Computed values

Within AM05, an atomically thin sheet of carbon (+4% uniaxial strain in its plane, at right angles to a shortest lattice vector) (remark: doubtful: so small a gap may close between the k-points) is found to have a theoretical band gap of 0.0 eV.
In3Ag5O4 [P2] was studied in HSE06, where its theoretical band gap equals 0.0 eV.
Experiment gives unstrained BN (hexagonal, P63/mmc) a band gap of 5.97 eV (bulk). Within HSE06@PBE, h-boron nitride [#194] (+0.5% biaxial strain in the (0001) plane) is found to have a theoretical band gap of 4.7 eV.
Within vdW-DF-cx, B₈N₇Sb [#42] is found to have a theoretical band gap of 0.8 eV.
Within mBJ, Ga₂AlAs₃ [#44] (-1.6% biaxial strain in the (001) plane) is found to have a theoretical band gap of 1.9 eV.
CsNaSe [#129] was studied in PBE, where its theoretical band gap equals 2.0 eV.
Within PBEsol, WMoO₆ [#99] is found to have a theoretical band gap of 0.2 eV.
YLuO₃ [#156] (on the lattice of LaLuO3) was studied in WC, where its theoretical band gap equals 3.7 eV.
Within PBE0, Pb₃SnTi₂O₉ [#8] (-0.5% uniaxial strain along [010]) (remark: doubtful: the cell may not be fully relaxed) is found to have a theoretical band gap of 4.3 eV.
As measured, GaAl2N3 (alloy, P63mc) has a band gap of 4.87 eV (film, optical transmittance and reflectance). Within LDA, GaAl₂N₃ [#156] is found to have a theoretical band gap of 3.0 eV.
InAl3Sb4 [Pmm2] (-2.25% biaxial strain in the (100) plane) was studied in GW (G₀W₀@PBEsol), where its theoretical band gap equals 1.1 eV.
Within HSE06, Cd2SSe [R3m] is found to have a theoretical band gap of 1.7 eV.
Within PBEsol, Li₃BiS₃ [#161] is found to have a theoretical band gap of 2.5 eV.
Within HSE06@PBE, GaBNP [P3m1] is found to have a theoretical band gap of 1.4 eV.
Measurements on unstrained CsCl (Pm-3m) find a band gap of 8.3 eV. Within GW (G₀W₀@PBE), rock-salt cesium chloride [#225] (-1% uniaxial strain along [110]) is found to have a theoretical band gap of 7.5 eV.
Al3B5N8 [Pmm2] (at 6 GPa) was studied in HSE06@PBE, where its theoretical band gap equals 4.9 eV.